Calculated properties

Calculations on TiW3 (space group No. 71) with r2SCAN yield a volumetric mass density of 15.74 g/cm3, a decomposition energy (negative if stable) of 23 meV per atom, a crystal binding energy relative to isolated atoms of 7.21 eV per atom and a DOS(EF) of 0.74 per eV per atom.
Calculations on ordered Mg1.875Hg0.125WO5 (space group No. 8) with r²SCANh yield a calculated bandgap energy of 3.41 eV.
With r2SCAN, we obtain for Al24ClO48Se3Sr16 (space group No. 216) an atomic volume of 17.6 Å^3/atom.
Calculations on ordered CdTe0.5S0.5 (space group No. 156) with r²SCAN+rVV10 yield an E_form of -0.60 eV per atom.
Calculations on interstitial F in Ir3Si2 (space group P-3m1) with r2SCAN yield an Eb of one added F atom of -0.93 eV, an effective volume of one added fluorine atom of 5.8 Å3 and a change in total magnetic moment of the cell on adding one F atom of 0.00 Bohr magnetons.
With r2SCAN, we obtain for ErFeIr(110) surface (space group No. 74) an E_surf of 2.05 J m-2.
With HSE06, we obtain for dicalcium ruthenate (Ca2RuO4) (space group No. 61) an atomic volume of 12.7 Å^3/atom. When it is measured, the volume is 12.69 Å³/atom (diffraction).
With r²SCAN+rVV10, we obtain for Er2SnTe(001) surface (space group No. 141) a work function of 4.04 eV.
With the study of doping limits (r²SCAN+rVV10, against HSE06's band edges), we obtain for ordered CdSn0.5Si0.5P2 (space group No. 82) a p-type doping limit relative to the valence band maximum of 0.30 eV and a CBM energy minus n-type Fermi-level pinning energy of 0.34 eV.
With r2SCAN, we obtain for scheelite-type CsTcO4 (space group I41/a) a volumetric mass density of 3.83 g/cm3, a decomposition energy (negative if stable) of 5 meV per atom and a crystal binding energy relative to isolated atoms of 4.89 eV per atom.
With r2SCAN, we obtain for Al6MnSi2 (space group No. 189) a mean energy for a set of vacant lattice sites of 0.86 eV.
With r²SCAN+rVV10, we obtain for Nb3Ni2 (space group I4/mmm) a net magnetization of 0.00 μ_B/atom.